First-principles data

hexagonal sodium arsenide in P6_3/mmc, hexagonal was studied in HSEsol, where its calculated Eg (direct) equals 0.74 eV, its crystal density equals 2.45 g cm⁻³ and its energy above the convex hull of competing phases equals -230 meV per atom. Experimentally, it has a density of 2.36 g/cm³.
AlRhO2(OH)2 in Pm was studied in r2SCAN+rVV10, where its calculated Eg (direct) equals 2.25 eV.
Within HSEsol, FrTlLu2Se4 in R-3m is found to have a calculated Eg (direct) of 2.21 eV, a crystal density of 7.81 g cm⁻³ and an energy above the convex hull of competing phases of 2 meV per atom.
KAgBi2O4 in C2/m was studied in hybrid DFT (HSE06), where its calculated Eg (direct) equals 3.31 eV.
Within hybrid DFT (HSE06), orthorhombic IrHS2 in Pnnm, orthorhombic is found to have a calculated Eg (direct) of 1.95 eV.
Cs2TlInF6 in Fm-3m was studied in PBE0, where its calculated Eg (direct) equals 6.73 eV, its crystal density equals 5.33 g cm⁻³ and its energy above the convex hull of competing phases equals -10 meV per atom.
monoclinic BaCrTeO6 in C2, monoclinic was studied in r2SCAN+U, where its calculated Eg (direct) equals 1.22 eV.
Within PBE0, cubic tungsten trifluoride in Pm-3m, cubic is found to have a calculated Eg (direct) of 4.65 eV and a crystal density of 5.80 g cm⁻³.
Within hybrid DFT (HSE06), monoclinic Lu4P2S3 in Cm, monoclinic is found to have a calculated Eg (direct) of 1.60 eV.
hexagonal HgWTe2 in P-6m2, hexagonal was studied in hybrid DFT (HSE06), where its calculated Eg (direct) equals 1.51 eV.
monoclinic CuVF6 in P2_1/c, monoclinic was studied in r2SCAN+U, where its calculated Eg (direct) equals 0.29 eV.
K2AgCuO4 in Amm2 was studied in DFT (r2SCAN), where its calculated Eg (direct) equals 1.64 eV.
tetragonal CrSeI in I4_1md, tetragonal was studied in DFT (r2SCAN), where its calculated Eg (direct) equals 0.97 eV.
Cs2PdBr4 in C2/m was studied in hybrid DFT (HSE06), where its calculated Eg (direct) equals 2.89 eV.
trigonal Ba2SrF6 in P-3m1, trigonal was studied in hybrid DFT (HSE06), where its calculated Eg (direct) equals 8.73 eV.
tetragonal MnVO4 in I4_1md, tetragonal was studied in hybrid DFT (HSE06), where its calculated Eg (direct) equals 2.10 eV and its crystal density equals 5.01 g cm⁻³.
Within DFT (r2SCAN), rhombohedral bismuth orthoborate in R3m, rhombohedral is found to have a calculated Eg (direct) of 4.16 eV.
Within r2SCAN+U, tetragonal RaBaFeWO6 in I-4m2, tetragonal is found to have a calculated Eg (direct) of 1.75 eV.
Within hybrid DFT (HSE06), triclinic LiAlSi2O6 in P1, triclinic is found to have a calculated Eg (direct) of 6.79 eV.
Within hybrid DFT (HSE06), hexagonal RbNbS2 in P6_3/mmc, hexagonal is found to have a calculated Eg (direct) of 1.42 eV.
triclinic lithium titanium silicate in P-1, triclinic was studied in DFT-PBEsol, where its calculated Eg (direct) equals 2.93 eV.
Within hybrid DFT (HSE06), Lu7P3S6 in P-31m is found to have a calculated Eg (direct) of 2.18 eV.
tetragonal YAgS2 in I4_1md, tetragonal was studied in hybrid DFT (HSE06), where its calculated Eg (direct) equals 3.24 eV.
Within hybrid DFT (HSE06), tetragonal BaCu2Se2 in I4/mmm, tetragonal is found to have a calculated Eg (direct) of 1.26 eV, a crystal density of 6.44 g cm⁻³ and an energy above the convex hull of competing phases of 28 meV per atom. In the lab, BaCu2Se2 (Pnma) shows an optical gap of 1.8 eV (roughly, at room temperature, by optical transmission and diffuse reflectance, on a polycrystal).
Within r2SCANh, orthorhombic BaLu2S4 in Pnma, orthorhombic is found to have a calculated Eg (direct) of 2.63 eV, a crystal density of 5.93 g cm⁻³ and an energy above the convex hull of competing phases of -79 meV per atom. Experimentally, it has a density of 5.99 g/cm³ (CaFe2O4 type, X-ray density).
orthorhombic Mg3CdS4 in Pmn2_1, orthorhombic was studied in hybrid DFT (HSE06), where its calculated Eg (direct) equals 3.87 eV.
rhombohedral Tl4Ba3O5 in R3m, rhombohedral was studied in hybrid DFT (HSE06), where its calculated Eg (direct) equals 2.58 eV.
orthorhombic ScB2O4F in Amm2, orthorhombic was studied in hybrid DFT (HSE06), where its calculated Eg (direct) equals 6.44 eV.
Within hybrid DFT (HSE06), monoclinic Y2MgO2Br4 in P2_1/m, monoclinic is found to have a calculated Eg (direct) of 5.28 eV.
Within DFT (r2SCAN), cubic pyrochlore calcium pyroniobate is found to have a calculated Eg (direct) of 1.98 eV.
Within r2SCAN+D4, BrCl in Cmcm is found to have a calculated Eg (direct) of 2.10 eV.
Within hybrid DFT (HSE06), rhombohedral lutetium scandate in R-3, rhombohedral is found to have a calculated Eg (direct) of 6.38 eV.